DFT results

Ga3Mn3Mg4 (space group P63/mmc, #194) by r2SCAN → largest atom-resolved magnetic moment 3.47 Bohr magnetons, volume magnetization μ0M 0.00 T, magnitude of the spin polarisation of the Fermi-level density of states 0.00 %, energy of the lowest non-ferromagnetic order relative to the ferromagnetic state -19 meV per magnetic atom
Ni3Ti5Cl24 (space group P-31m) by r²SCAN+U+rVV10 (remark: the magnetic order is undecided) → largest atom-resolved magnetic moment 1.64 Bohr magnetons, volume magnetization μ0M 0.03 T
Co2FeMn2 (space group R-3m, #166) by r2SCAN → largest atom-resolved magnetic moment 3.36 Bohr magnetons, volume magnetization μ0M 0.00 T, magnitude of the spin polarisation of the Fermi-level density of states 0.00 %, energy of the lowest non-ferromagnetic order relative to the ferromagnetic state -7 meV per magnetic atom
Ti2MnNiN4 (space group P4/mmm, #123) by r2SCAN → largest atom-resolved magnetic moment 3.23 Bohr magnetons, energy of the lowest non-ferromagnetic order relative to the ferromagnetic state -50 meV per magnetic atom
Co17MnLa2Ge4Si4 (space group Fmmm, #69) by r2SCAN (remark: the magnetic order is undecided) → largest atom-resolved magnetic moment 2.99 Bohr magnetons, volume magnetization μ0M 0.73 T, magnitude of the spin polarisation of the Fermi-level density of states 24 %, energy of the lowest non-ferromagnetic order relative to the ferromagnetic state 0.0 meV per magnetic atom
LiMnO2 (space group C2/c) by r²SCAN+U → largest atom-resolved magnetic moment 3.31 Bohr magnetons, volume magnetization μ0M 0.00 T, energy of the lowest non-ferromagnetic order relative to the ferromagnetic state -25.1 meV per magnetic atom [experiment: LiMnO2 (Pmmn): ordered moment 3.69 μB (for Mn, at 11 K, by neutron diffraction, on a powder)]
Mo2InN3 (space group Cmcm, #63) by r2SCAN (remark: the magnetic order is undecided) → largest atom-resolved magnetic moment 0.81 Bohr magnetons, volume magnetization μ0M 0.00 T, magnitude of the spin polarisation of the Fermi-level density of states 0.00 %, energy of the lowest non-ferromagnetic order relative to the ferromagnetic state -1 meV per magnetic atom
Al2CuO4 (space group Imma, #74) by r²SCAN+U → largest atom-resolved magnetic moment 0.72 Bohr magnetons, volume magnetization μ0M 0.00 T, energy of the lowest non-ferromagnetic order relative to the ferromagnetic state -2 meV per magnetic atom
IrCaO3F (space group Pca21, #29) by r2SCAN → largest atom-resolved magnetic moment 0.57 Bohr magnetons, volume magnetization μ0M 0.00 T, energy of the lowest non-ferromagnetic order relative to the ferromagnetic state -89 meV per magnetic atom
Y2Sr2CP2 (space group P4/nmm, #129) by r2SCAN (remark: the magnetic order is undecided) → largest atom-resolved magnetic moment 0.04 Bohr magnetons, volume magnetization μ0M 0.02 T, magnitude of the spin polarisation of the Fermi-level density of states 30 %
Cu11O5 (space group P-1, #2) by r2SCAN → largest atom-resolved magnetic moment 0.57 Bohr magnetons, volume magnetization μ0M 0.01 T, magnitude of the spin polarisation of the Fermi-level density of states 28 %, energy of the lowest non-ferromagnetic order relative to the ferromagnetic state -29.5 meV per magnetic atom
AuCoV (space group P4/nmm, #129) by PBEsol (remark: the magnetic order is undecided) → largest atom-resolved magnetic moment 0.43 Bohr magnetons, volume magnetization μ0M 0.00 T, magnitude of the spin polarisation of the Fermi-level density of states 0.00 %, energy of the lowest non-ferromagnetic order relative to the ferromagnetic state -3 meV per magnetic atom
FeHfF6 (space group Immm) by r²SCAN+U → largest atom-resolved magnetic moment 3.51 Bohr magnetons, volume magnetization μ0M 0.00 T, energy of the lowest non-ferromagnetic order relative to the ferromagnetic state -1 meV per magnetic atom
Mg2VO4 (space group P21/m) by r2SCAN (remark: the magnetic order is undecided) → largest atom-resolved magnetic moment 0.87 Bohr magnetons, volume magnetization μ0M 0.16 T, magnitude of the spin polarisation of the Fermi-level density of states 100 %, energy of the lowest non-ferromagnetic order relative to the ferromagnetic state -1 meV per magnetic atom
CsLiMn2P2 (space group P4/nmm) by HSE06+D3 → largest atom-resolved magnetic moment 4.13 Bohr magnetons, volume magnetization μ0M 0.00 T, energy of the lowest non-ferromagnetic order relative to the ferromagnetic state -369 meV per magnetic atom
Ni3Co3Mo (space group P63/mmc, #194) by r2SCAN → largest atom-resolved magnetic moment 2.16 Bohr magnetons, volume magnetization μ0M 0.95 T, magnitude of the spin polarisation of the Fermi-level density of states 4 %, energy of the lowest non-ferromagnetic order relative to the ferromagnetic state 10 meV per magnetic atom
Fe2V2C (space group P4/nmm, #129) by r2SCAN → largest atom-resolved magnetic moment 2.65 Bohr magnetons, volume magnetization μ0M 0.69 T, magnitude of the spin polarisation of the Fermi-level density of states 47 %
Fe3Lu (space group R-3m, #166) by r2SCAN → largest atom-resolved magnetic moment 2.66 Bohr magnetons, volume magnetization μ0M 1.26 T, magnitude of the spin polarisation of the Fermi-level density of states 49 %, energy of the lowest non-ferromagnetic order relative to the ferromagnetic state 54 meV per magnetic atom
CoNiCa2N2 (space group P42/mcm, #132) by r2SCAN → largest atom-resolved magnetic moment 1.19 Bohr magnetons, volume magnetization μ0M 0.00 T, magnitude of the spin polarisation of the Fermi-level density of states 0.00 %, energy of the lowest non-ferromagnetic order relative to the ferromagnetic state -10 meV per magnetic atom
Ni4Co5MgY2 (space group R3m, #160) by r2SCAN (remark: the magnetic order is undecided) → largest atom-resolved magnetic moment 1.88 Bohr magnetons, volume magnetization μ0M 0.61 T, magnitude of the spin polarisation of the Fermi-level density of states 57 %, energy of the lowest non-ferromagnetic order relative to the ferromagnetic state 1 meV per magnetic atom
CuNi7 (space group Fm-3m, #225) by r2SCAN → largest atom-resolved magnetic moment 0.81 Bohr magnetons, volume magnetization μ0M 0.64 T, magnitude of the spin polarisation of the Fermi-level density of states 73 %, energy of the lowest non-ferromagnetic order relative to the ferromagnetic state 54 meV per magnetic atom
MnLa2BaO6 (space group Cm, #8) by r²SCAN+U (remark: the magnetic order is undecided) → largest atom-resolved magnetic moment 2.51 Bohr magnetons, volume magnetization μ0M 0.22 T, energy of the lowest non-ferromagnetic order relative to the ferromagnetic state 0.0 meV per magnetic atom
PdCu4O5 (space group C2/c, #15) by HSE06 → largest atom-resolved magnetic moment 0.71 Bohr magnetons, volume magnetization μ0M 0.00 T, energy of the lowest non-ferromagnetic order relative to the ferromagnetic state -15 meV per magnetic atom
WNiSiO6 (space group P312, #149) by r²SCAN+U → largest atom-resolved magnetic moment 1.64 Bohr magnetons, volume magnetization μ0M 0.00 T, energy of the lowest non-ferromagnetic order relative to the ferromagnetic state -5 meV per magnetic atom
Fe12Si2O23H2 (space group C2, #5) by r²SCAN+U+rVV10 → largest atom-resolved magnetic moment 3.95 Bohr magnetons, volume magnetization μ0M 0.00 T, energy of the lowest non-ferromagnetic order relative to the ferromagnetic state -223 meV per magnetic atom
Fe5N (space group C2221, #20) by r2SCAN → largest atom-resolved magnetic moment 2.65 Bohr magnetons, volume magnetization μ0M 2.35 T, magnitude of the spin polarisation of the Fermi-level density of states 22 %, energy of the lowest non-ferromagnetic order relative to the ferromagnetic state 101 meV per magnetic atom
Cr2HoO5 (space group Cmcm, #63) by r²SCAN+U (remark: 4f moments left out; the magnetic order is undecided) → largest atom-resolved magnetic moment 2.09 Bohr magnetons, volume magnetization μ0M 0.59 T, magnitude of the spin polarisation of the Fermi-level density of states 100 %, energy of the lowest non-ferromagnetic order relative to the ferromagnetic state 0.0 meV per magnetic atom
Co2ZnGa (space group I4/mmm) by r2SCAN → largest atom-resolved magnetic moment 1.16 Bohr magnetons, volume magnetization μ0M 0.00 T, magnitude of the spin polarisation of the Fermi-level density of states 0.00 %, energy of the lowest non-ferromagnetic order relative to the ferromagnetic state -31.1 meV per magnetic atom
Li3MnSiO6 (space group P21/m, #11) by HSE06 → largest atom-resolved magnetic moment 3.39 Bohr magnetons, volume magnetization μ0M 0.00 T, energy of the lowest non-ferromagnetic order relative to the ferromagnetic state -2 meV per magnetic atom
Cr5Ge (space group C2/c, #15) by r2SCAN → largest atom-resolved magnetic moment 2.79 Bohr magnetons, volume magnetization μ0M 0.00 T, magnitude of the spin polarisation of the Fermi-level density of states 0.00 %
Ti2O3 (space group C2/c) by r²SCAN+U → largest atom-resolved magnetic moment 0.63 Bohr magnetons, volume magnetization μ0M 0.00 T, energy of the lowest non-ferromagnetic order relative to the ferromagnetic state -56 meV per magnetic atom
RuHfCu2S5 (space group I-4, #82) by r²SCAN+rVV10 (remark: the magnetic order is undecided) → largest atom-resolved magnetic moment 0.14 Bohr magnetons, volume magnetization μ0M 0.01 T, magnitude of the spin polarisation of the Fermi-level density of states 3 %, energy of the lowest non-ferromagnetic order relative to the ferromagnetic state 0.0 meV per magnetic atom